DFT (PBEsol) predicts that Fe4O5 [Cmcm] has a polycrystalline shear modulus G of 63.1 GPa, an isotropic modulus of elasticity E of 170 GPa, a Poisson's ratio (polycrystalline average) of 0.351, an elastic constant C11 of 306 GPa, an elastic constant C12 of 147 GPa and an elastic constant C13 of 121 GPa.

DFT (r2SCAN) gives cubic Laves phase V2Zr a compressional wave velocity vp of 5.08 km s⁻¹, a S-wave velocity VS of 2.41 km s⁻¹ and a Debye temperature θD of 310 K. Experimentally, V2Zr (Fd-3m) has a Debye temperature of 219 K (Laves phase, calorimetric).

DFT (PBEsol) predicts that C15 Fe2Zr has a spin moment at the Zr site of 0.32 μB and a spin moment at the Fe site of 1.73 μB. In experiments on it, the ordered moment is -0.32 μB (single crystal, for Zr, 4.2 K, polarized and unpolarized neutron diffraction) and the ordered moment is 2.11 μB (for Fe, leaving out a diffuse negative magnetisation, at 4.2 K, by polarised neutron diffraction, on a single crystal).

PBE+U predicts that pyrite-type manganese disulphide has a unit-cell edge length a of 6.181 Å. Experiment gives it a = 6.101 Å (hauerite).

revPBE predicts that Tl2Hg3Se4 [C2/c] (remark: it relaxed far from the starting structure) has a unit-cell edge length a of 13.580 Å, a length of lattice vector b of 6.936 Å, a cell length c of 18.123 Å and a unit-cell angle β of 112.52 deg.

HSE06+D3 gives K3NaSe8Sn3 [P4/nbm] a cell volume per atom of 28.4 Å^3/atom.

vdW-DF2 gives orthorhombic Ba2SiO4 [Pnma] an E_f of -3.26 eV per atom. Measurements on Ba2SiO4 (Pnma) find a formation enthalpy of -2272.3 kJ/mol (orthorhombic, 298 K).

G0W0 from PBE predicts that antifluorite dimagnesium germanide (r²SCAN-relaxed geometry) has a theoretical min. direct gap of 1.66 eV. As measured, it has a smallest direct gap of 1.64 eV (antifluorite, E0 transition at k = 0, tentative assignment, electroreflectance).

LAK predicts that orthorhombic strontium dihydride has a cell volume per atom of 15.2 Å^3/atom. In experiments on it, the volume is 14.93 Å³/atom (293 K, diffraction).

DFT (PBEsol) predicts that fluorite europous fluoride has a cell volume per atom of 15.9 Å^3/atom. In experiments on it, the volume is 16.23 Å³/atom (diffraction).

B3LYP gives BiMn2O5 [Pbam] an elastic constant C33 of 271 GPa, an elastic constant C44 of 75.0 GPa and an elastic constant C66 of 68.2 GPa.

revPBE gives orthorhombic lanthanum iron oxide a unit-cell edge length a of 5.706 Å, a length of lattice vector b of 7.943 Å and a cell length c of 5.588 Å. As measured, it has a = 3.92 Å (perovskite, on the paper's own axes).

revTPSS gives ammonium chloride phase III a polycrystalline shear modulus G of 13.1 GPa, an isotropic modulus of elasticity E of 33.0 GPa, a Poisson's ratio (polycrystalline average) of 0.263, an elastic constant C11 of 43.6 GPa, an elastic constant C12 of 12.9 GPa and an elastic constant C13 of 12.9 GPa.

hybrid DFT (HSE06) predicts that sodium beta-alumina (NaAl11O17) has a cell volume per atom of 10.5 Å^3/atom. Measurements on it find a volume of 10.53 Å³/atom (diffraction).

G0W0 from r2SCAN predicts that orthorhombic SrPbO3 [Pnma] (on the r2SCAN structure) has a theoretical Eg of 1.57 eV. Measurements on SrPbO3 (Pnma) find a band gap of 1.76 eV (optical).

SCAN gives β-magnesium molybdate [C2/m] a cell volume per atom of 13.2 Å^3/atom. In the lab, it shows a volume of 13.23 Å³/atom (293 K, diffraction).